We ran DD-r2SCANH with spin-orbit coupling on PbBrF (P4/nmm) and found that its calculated Eg is 3.84 eV.

We ran DFT-r2SCAN on BiNb6Ta (Pm-3) and found that its cell volume per atom is 18.8 A^3/atom.

When SnRb3SbH2 (R3m) is calculated with r2SCAN+rVV10, the cell volume per atom is 31.8 A^3/atom.

When Al3HoSiC4 (P3m1) is calculated with DFT-r2SCAN, the crystallographic density Dx is 4.98 g/cm^3 and the ΔE vs. competing phases is 81 meV atom⁻¹.

When PtZrGe (Pnma) is calculated with r2SCAN+D4, the formation energy is -1.07 eV per atom.

When SbSBr (Pmmn) is calculated with r2SCAN+D4, the cell volume per atom is 28.9 A^3/atom. When SbSBr (Pnma) is measured, the volume is 26.18 Å³/atom (diffraction).

When NiTe2 (Pa-3) is calculated with DFT-r2SCAN, the maximum local magnetic moment is 0.84 μB, the saturation magnetization is 0.00 T, the magnitude of the spin polarization at the Fermi level is 0.0 % and the energy change from FM to the most stable non-FM ordering is -31 meV per magnetic atom.

We ran r2SCAN+rVV10 on CrCdO4 (Pmn2_1) and found that its net magnetization is 0.00 μB/atom.